Computed values

We ran HSE06+D3 on CsDyZnTe₃ (Cmcm) and found that its heat of formation is -1.28 eV atom⁻¹.
When CrN (Fm-3m) is measured, the ordered moment is 2.4 μB (for Cr, in the orthorhombic phase below the Néel point, by neutron diffraction). When rock salt CrN is calculated with optB86b-vdW, the spin moment of chromium is 2.00 μB.